formula	space group	system	method	result	observed
C14 zirconium dialuminide	P63/mmc, #194	-	LDA	near-Fermi-level density of states (DOS, window half-width ≈ 0.4 eV) 0.378 states/eV per atom	-
ordered Sn0.5Ge0.5C	-	2D slab	HSE06	ionization potential (IP) 5.08 eV	-
orthorhombic Ta2O5 (ditantalum pentoxide)	Cmmm, #65	(010) facet, t_film = 6.5 Å	HSE06@PBE	theoretical minimum direct band gap 4.814 eV	bulk Ta2O5 (Amm2): band gap 4.0 eV (powder, diffuse reflectance)
MgHg3SO3	P3m1	-	PBEsol	enthalpy of formation -0.58 eV/atom	-
trigonal TaSi4C5	P3m1, #156	P_C defect (site 3 of 5), substituted fraction x = 1/20	PBEsol	substitution energy -0.18 eV	-
Na2LiGaAs2	Cmce	Sn substituting for As (site 1 of 2), 1 in 8	PBE	cell parameter a 12.27 angstrom; b-axis lattice constant 14.45 angstrom; length of lattice vector c 5.939 angstrom; doped-site bond distance d_avg, averaged over the 4 nearest neighbours 2.807 angstrom; per-atom volume change ΔV/V_0 2.871 %	-
SnGe2Sb6Te12	-	2D slab	PW91	ionization potential (IP) 4.96 eV	-
orthorhombic PtPdSi2 (platinum palladium silicide)	Pmn21, #31	Sb_Si defect (site 2 of 2), 12.5% Sb doping	r2SCAN	near-Fermi-level density of states (DOS, window half-width ≈ 0.4 eV) 0.288 states/eV per atom	-